DFT results

r²SCAN gives BaCu3O4 (Cmmm) (-1.5% [100] uniaxial strain) a length of lattice vector a of 5.435 Å. When BaCu3O4 (Cmmm) is measured, a = 5.5, b = 10.98, c = 3.92 Å (diffraction, on the paper's own axes).
r²SCAN predicts that Mn4ZnGaN2 (P-6m2) has a length of lattice vector a of 2.851 Å, a lattice parameter c of 12.89 Å, a crystal density of 7.008 g/cm^3 and a mean distance to the closest neighbouring atom of 2.154 Å.
r²SCAN+rVV10 gives Hf2TiSe6 (C2/m) a length of lattice vector a of 16.47 Å, a cell length b of 3.694 Å, a lattice parameter c of 7.653 Å, a crystal density of 6.520 g/cm^3, a mean distance to the closest neighbouring atom of 2.609 Å and a lattice angle β of the conventional cell of 105.9 °.
r²SCAN predicts that Mo2Cr2C3 (C2/m) (-1.5% [010] uniaxial strain) has a length of lattice vector a of 10.14 Å, a cell length b of 2.978 Å, a lattice parameter c of 5.091 Å, a crystal density of 7.498 g/cm^3, a mean distance to the closest neighbouring atom of 1.993 Å and a shortest C–neighbor distance in the first coordination shell of 1.942 Å.
r²SCAN gives PtCoO2 (R-3m) (+1.5% [0001] uniaxial strain) a length of lattice vector a of 2.814 Å, a lattice parameter c of 18.09 Å, a crystal density of 11.48 g/cm^3, a mean distance to the closest neighbouring atom of 1.934 Å, a shortest O–neighbor distance in the first coordination shell of 1.904 Å and a longest O–X distance (X = first-shell neighbor) of 2.024 Å. Measurements on unstrained PtCoO2 (delafossite, R-3m) find a = 2.823, c = 17.808 Å (hexagonal setting, powder XRD).
r²SCAN gives ordered Nb3In0.5Ga0.5 (Pm-3) (+2.4% [111] uniaxial strain) a length of lattice vector a of 5.244 Å, a crystal density of 8.552 g/cm^3, a mean distance to the closest neighbouring atom of 2.640 Å and a mean transverse strain ε_trans of -0.900 %.
r²SCAN predicts that IrRhSi2 (P2_1/m) has a length of lattice vector a of 5.559 Å, a cell length b of 3.157 Å, a lattice parameter c of 6.341 Å, a crystal density of 10.48 g/cm^3, a mean distance to the closest neighbouring atom of 2.409 Å and a lattice angle β of the conventional cell of 90.19 °.
r²SCAN gives tungsten bronze K2LaNb5O15 (-2.4% (001) biaxial strain) a length of lattice vector a of 12.32 Å, a lattice parameter c of 3.957 Å, a crystal density of 5.095 g/cm^3, a mean distance to the closest neighbouring atom of 2.038 Å, a shortest O–neighbor distance in the first coordination shell of 1.881 Å and a longest O–X distance (X = first-shell neighbor) of 2.000 Å.
HSE06 gives Sr2TaNbN2O4 (P4cc) (under an applied pressure of 2.5 GPa) a length of lattice vector a of 5.552 Å, a lattice parameter c of 8.444 Å, a crystal density of 6.905 g/cm^3, a mean distance to the closest neighbouring atom of 2.047 Å, a shortest N–neighbor distance in the first coordination shell of 1.811 Å and a longest N–X distance (X = first-shell neighbor) of 1.867 Å.
r²SCAN predicts that W2Mo (Cmcm) (+0.8% biaxial strain in the (001) plane) has a length of lattice vector a of 3.188 Å, a cell length b of 13.52 Å, a lattice parameter c of 4.443 Å, a crystal density of 16.08 g/cm^3, a mean distance to the closest neighbouring atom of 2.734 Å and a shortest Mo–neighbor distance in the first coordination shell of 2.734 Å.
r²SCAN gives WO3 (P-42_1m) (-1.6% [001] uniaxial strain) a length of lattice vector a of 7.639 Å, a lattice parameter c of 3.829 Å, a crystal density of 6.892 g/cm^3, a mean distance to the closest neighbouring atom of 1.802 Å, a shortest W–neighbor distance in the first coordination shell of 1.797 Å and a longest W–X distance (X = first-shell neighbor) of 2.050 Å. Measurements on unstrained WO3 (P21/c) find a density of 7.27 g/cm³.
r²SCAN+D3(BJ) gives Zr2TiSe3Te3 (P3m1) a length of lattice vector a of 3.809 Å, a lattice parameter c of 19.33 Å, a crystal density of 5.814 g/cm^3, a mean distance to the closest neighbouring atom of 2.738 Å, a shortest Zr–neighbor distance in the first coordination shell of 2.668 Å and a longest Zr–X distance (X = first-shell neighbor) of 2.900 Å.
HSE06+D3 predicts that C8H14O6S2 (P-1) has a length of lattice vector a of 6.303 Å, a cell length b of 6.488 Å, a lattice parameter c of 7.610 Å, a crystal density of 1.637 g/cm^3 and a mean distance to the closest neighbouring atom of 1.153 Å. When C8H14O6S2 (P-1) is measured, a = 6.221, b = 6.566, c = 7.685 Å (single crystal, 120 K, single-crystal X-ray diffraction, on the paper's own axes).
r²SCAN gives Mo2V2C3 (R3m) a length of lattice vector a of 2.967 Å, a lattice parameter c of 28.91 Å, a crystal density of 7.452 g/cm^3, a mean distance to the closest neighbouring atom of 2.079 Å, a shortest V–neighbor distance in the first coordination shell of 2.011 Å and a longest V–X distance (X = first-shell neighbor) of 2.107 Å.
r²SCAN+D3(BJ) predicts that SrPtCl6 (R-3m) (remark: doubtful) has a length of lattice vector a of 9.680 Å.
r²SCAN gives AgRhGeS4 (Imma) a length of lattice vector a of 7.198 Å, a cell length b of 7.268 Å, a lattice parameter c of 10.05 Å, a crystal density of 5.200 g/cm^3 and a mean distance to the closest neighbouring atom of 2.390 Å.
HSE06 gives Ir2SbAsS2 (P2_1) a length of lattice vector a of 5.913 Å, a cell length b of 5.914 Å, a lattice parameter c of 5.922 Å, a crystal density of 10.35 g/cm^3, a mean distance to the closest neighbouring atom of 2.386 Å and a lattice angle β of the conventional cell of 91.19 °.
r²SCAN gives Sr6AsP2At3 (C2/m) (-1% [100] uniaxial strain) a length of lattice vector a of 7.867 Å, a cell length b of 13.79 Å, a lattice parameter c of 16.30 Å, a crystal density of 4.919 g/cm^3, a mean distance to the closest neighbouring atom of 3.179 Å and a shortest P–neighbor distance in the first coordination shell of 3.021 Å.
r²SCAN gives TiWPt2Al4 (Pmm2) (-3% (001) biaxial strain) a length of lattice vector a of 3.747 Å, a cell length b of 3.896 Å, a lattice parameter c of 8.020 Å, a crystal density of 10.35 g/cm^3, a mean distance to the closest neighbouring atom of 2.645 Å and a shortest Pt–neighbor distance in the first coordination shell of 2.596 Å.
r²SCAN gives Al5NAs2Sb2 (Cm) (under an applied pressure of 0.5 GPa) a length of lattice vector a of 6.844 Å, a cell length b of 4.081 Å, a lattice parameter c of 16.52 Å, a crystal density of 3.942 g/cm^3, a mean distance to the closest neighbouring atom of 2.310 Å and a shortest Sb–neighbor distance in the first coordination shell of 2.565 Å.
r²SCAN predicts that Cu2ZnSiO2Se2 (Fmm2) (under an applied pressure of 8 GPa) has a length of lattice vector a of 6.985 Å, a cell length b of 7.191 Å, a lattice parameter c of 9.195 Å, a crystal density of 5.904 g/cm^3, a mean distance to the closest neighbouring atom of 1.950 Å and a mean distance between the oxygen site and the 4 closest atoms of 1.970 Å.
HSE06 predicts that SnGeSi6 (I-4) has a length of lattice vector a of 5.601 Å, a lattice parameter c of 11.17 Å, a crystal density of 3.410 g/cm^3, a mean distance to the closest neighbouring atom of 2.387 Å, a shortest Sn–neighbor distance in the first coordination shell of 2.559 Å and a longest Sn–X distance (X = first-shell neighbor) of 2.559 Å.
r²SCAN predicts that eta2-AlCu (+0.75% (001) biaxial strain) has a length of lattice vector a of 12.06 Å, a cell length b of 4.099 Å, a lattice parameter c of 6.823 Å, a crystal density of 5.444 g/cm^3, a mean distance to the closest neighbouring atom of 2.451 Å and a shortest Cu–neighbor distance in the first coordination shell of 2.390 Å. In the lab, unstrained AlCu (η, C2/m) shows a density of 5.31 g/cm³.
r²SCAN predicts that Sc4CoCu2Ga (R-3m) has a length of lattice vector a of 4.569 Å, a lattice parameter c of 22.36 Å, a crystal density of 5.368 g/cm^3 and a mean distance to the closest neighbouring atom of 2.721 Å.
r²SCAN predicts that TiCoSi (Pnma) has a length of lattice vector a of 6.099 Å, a cell length b of 3.693 Å, a lattice parameter c of 6.821 Å, a crystal density of 5.832 g/cm^3, a mean distance to the closest neighbouring atom of 2.380 Å and a shortest Co–neighbor distance in the first coordination shell of 2.268 Å. In experiments on TiCoSi (Pnma), a = 6.1 Å (powder, Guinier X-ray diffraction, on the paper's own axes).
r²SCAN predicts that TiRhPtCu (Pmmm) (at 4.5 GPa) has a length of lattice vector a of 3.504 Å, a cell length b of 3.851 Å, a lattice parameter c of 4.012 Å, a crystal density of 12.56 g/cm^3, a mean distance to the closest neighbouring atom of 2.603 Å and a shortest Ti–neighbor distance in the first coordination shell of 2.603 Å.
HSE06 predicts that Ag2InBS4 (I-4) has a length of lattice vector a of 5.665 Å, a lattice parameter c of 10.09 Å, a crystal density of 4.814 g/cm^3 and a mean distance to the closest neighbouring atom of 2.163 Å.
HSE06 gives Cd2Zn3S2Te3 (R3m) (+1% (0001) biaxial strain) a length of lattice vector a of 4.305 Å, a lattice parameter c of 52.15 Å, a crystal density of 5.165 g/cm^3, a mean distance to the closest neighbouring atom of 2.569 Å, a shortest Te–neighbor distance in the first coordination shell of 2.641 Å and a longest Te–X distance (X = first-shell neighbor) of 2.808 Å.
r²SCAN+D3(BJ) gives In5Ga3Se8 (P3m1) (+1% uniaxial strain along [11-20]) a length of lattice vector a of 3.917 Å, a lattice parameter c of 33.26 Å, a crystal density of 5.283 g/cm^3, a mean distance to the closest neighbouring atom of 2.569 Å, a shortest Se–neighbor distance in the first coordination shell of 2.503 Å and a longest Se–X distance (X = first-shell neighbor) of 2.625 Å.
r²SCAN gives WGe2 (I4/mmm) (+1.2% biaxial strain in the (001) plane) a length of lattice vector a of 3.363 Å, a lattice parameter c of 8.139 Å, a crystal density of 11.87 g/cm^3, a mean distance to the closest neighbouring atom of 2.668 Å, a shortest Ge–neighbor distance in the first coordination shell of 2.641 Å and a longest Ge–X distance (X = first-shell neighbor) of 2.774 Å. In the lab, WGe2 (MoSi2 type, I4/mmm) shows a = 3.337, c = 8.276 Å (W-rich limit of homogeneity range, quenched from 77 kbar synthesis, X-ray powder diffraction). In the lab, unstrained WGe2 (MoSi2 type, I4/mmm) shows a density of 12.1 g/cm³ (X-ray density, Ge-rich limit of homogeneity range, X-ray powder diffraction).
rVV10 predicts that Sr2Pb4I11Br (Pm) has a length of lattice vector a of 8.050 Å, a cell length b of 4.654 Å, a lattice parameter c of 20.75 Å, a crystal density of 5.342 g/cm^3, a mean distance to the closest neighbouring atom of 3.245 Å and a lattice angle β of the conventional cell of 97.35 °.
HSE06+D3 predicts that CSe2 (Cmce) (under an applied pressure of 0.5 GPa) has a length of lattice vector a of 6.702 Å, a cell length b of 5.799 Å, a lattice parameter c of 9.239 Å, a crystal density of 3.144 g/cm^3, a mean distance to the closest neighbouring atom of 1.687 Å and a smallest separation between any carbon atom and another atom of 1.687 Å.